Simulation summary

formula; symmetry; theory; remark; highest optical phonon frequency at Γ [cm⁻¹]; observed
MgNb₂S₄; Pnnm; r2SCAN; without LO-TO splitting; 434; -
C10H20CaN2O8S2; P-1; r²SCAN+rVV10; without LO-TO splitting; 3416; -
CaGaAs; Pnma; r2SCAN; "has imaginary modes; without LO-TO splitting"; 245; -
V₃O₃(PO₄); R3m; r²SCAN+U; "has imaginary modes; without LO-TO splitting"; 1090; -
CsCl-type NiSi; -; r2SCAN; without LO-TO splitting; 241; NiSi (Pnma): highest zone-centre phonon 398 cm⁻¹ (film, Raman scattering at room temperature)
VIrGe; F4̄3m; r2SCAN; without LO-TO splitting; 235; -
LiAl(CN2)2; Pbcn; r2SCAN; without LO-TO splitting; 2315; -
rhombohedral KIO₃; -; r2SCAN; without LO-TO splitting; 746; -
Al10Ge2O19; Cmc21; r2SCAN; without LO-TO splitting; 1027; -
VO2; Imm2; r²SCAN+U; "has imaginary modes; without LO-TO splitting"; 705; VO2 (low-temperature phase, P21/c): highest zone-centre phonon 710 cm⁻¹ (infrared-active, E perpendicular to a_m, infrared spectroscopy)
BiInAl2S6; C2/c; r2SCAN; without LO-TO splitting; 463; -
SrAsS₃; P2₁/c; r²SCAN+rVV10; without LO-TO splitting; 450; -
Co₂O₃; Pbca; r²SCAN+U; without LO-TO splitting; 736; -
Hg₂GeSiP₄; I4̄; r2SCAN; without LO-TO splitting; 459; -
SrAgIrF6; P-31c; r2SCAN; "has imaginary modes; without LO-TO splitting"; 535; -
Rb₂AgBrF₈; Immm; r2SCAN; without LO-TO splitting; 585; -
SO₂Cl₂; Fdd2; r²SCAN+rVV10; "has imaginary modes; without LO-TO splitting"; 1421; -
SbBO₃; P2₁/c; r²SCAN+rVV10; without LO-TO splitting; 1289; -
CuMnHfSe₄; Imma; r2SCAN; without LO-TO splitting; 235; -
Ba₄Gd₂Cd₃S₁₀; Cmc2₁; r²SCAN+rVV10; without LO-TO splitting; 322; -
Ag₂AsPS₄; P1; r²SCAN+rVV10; without LO-TO splitting; 489; -
Fe₂VO₃(PO₄); Cm; r²SCAN+U; "has imaginary modes; without LO-TO splitting"; 1037; -
half-Heusler HfNiSn; F4̄3m; r2SCAN; without LO-TO splitting; 228; -
In₂Se₃; C2/m; r²SCAN+rVV10; without LO-TO splitting; 213; In2Se3 (3-layer polytype, R3m): highest zone-centre phonon 250 cm⁻¹ (295 K, micro-Raman)